DFT results

* InGaO3 in R-3: r2SCAN meta-GGA mean electron mass 0.21 m_e
* InGaN2 in R3m, #160, [0001] axis strained uniaxially by +0.5%: DFT (PBEsol) computed smallest direct gap 0.157 eV; vs expt.: In0.5Ga0.5N (alloy, wurtzite, P63mc): band gap 1.75 eV (film, 295 K, optical absorption)
* LaTiO3 in P3m1, #156: MACE-MPA-0 (machine-learned potential) volume 13.6 Å³/atom; vs expt.: LaTiO3 (Pm-3m): volume 12.05 Å³/atom (diffraction)
* Hf2Nb3 in Fmmm, #69, -0.75% (100) biaxial strain: DFT (PBE) longest distance from Nb to its first shell of neighbours 3.449 Å, strain normal to the (100) plane 1.124 %